{"formula": "galena (PbS)", "sg": "Fm-3m", "case": "started as rocksalt", "xc": "GW (G₀W₀@PBE)", "theoretical band-gap energy [eV]": 0.5, "measured": "band gap 0.41 eV (powder, diffuse reflectance)"}
{"formula": "CdCS3", "sg": "R-3c", "xc": "mBJ", "theoretical band-gap energy [eV]": 1.6}
{"formula": "InAlSb2", "sg": "P-4m2", "xc": "GW (G₀W₀@PBE)", "theoretical band-gap energy [eV]": 1.1}
{"formula": "CdHgTe2", "sg": "P-4m2", "xc": "GGA-PBEsol", "theoretical band-gap energy [eV]": 0.0}
{"formula": "rubidium hydride", "sg": "Fm-3m", "case": "with the lattice vectors of CsH", "xc": "LDA+SOC", "theoretical band-gap energy [eV]": 2.6, "measured": "unstrained RbH (Fm-3m): optical gap 4.91 eV (at an unstated temperature, by optical transmission)"}
{"formula": "TaWTi2", "sg": "F-43m", "case": "with the lattice vectors of TaWMo2", "xc": "GGA-PBEsol", "theoretical band-gap energy [eV]": 0.0}
{"formula": "zincite (zinc(II) oxide)", "case": "ε_biax = -2.25% in the (0001) plane, all other strains zero", "xc": "HSE06@PBE", "theoretical band-gap energy [eV]": 2.7, "measured": "unstrained ZnO (wurtzite, P63mc): band gap 3.4 eV (300 K)"}
{"formula": "Tl2CdCl4", "sg": "I4/mmm", "xc": "HSE06@PBE", "theoretical band-gap energy [eV]": 3.9}
{"formula": "zinc-blende ZnSe", "sg": "F-43m", "xc": "LAK", "theoretical band-gap energy [eV]": 2.1, "measured": "band gap 2.7 eV (zincblende, 298 K)"}
{"formula": "carbon", "sg": "Fd-3m", "case": "ε_biax = +1.6% in the (001) plane, all other strains zero", "xc": "revPBE", "theoretical band-gap energy [eV]": 3.7, "measured": "unstrained C (diamond, Fd-3m): band gap 5.45 eV (298 K)"}
{"formula": "antifluorite lithium sulphide", "sg": "Fm-3m", "case": "ε_biax = +2.4% in the (111) plane, all other strains zero", "xc": "HSE06@PBE", "theoretical band-gap energy [eV]": 4.3}
{"formula": "magnesium germanium nitride", "sg": "R-3m", "case": "+3% isotropic strain within the (0001) plane", "xc": "GW (G₀W₀@PBE)", "theoretical band-gap energy [eV]": 3.0, "measured": "MgGeN2 (Pna21): band gap 4.28 eV (film, optical transmittance)"}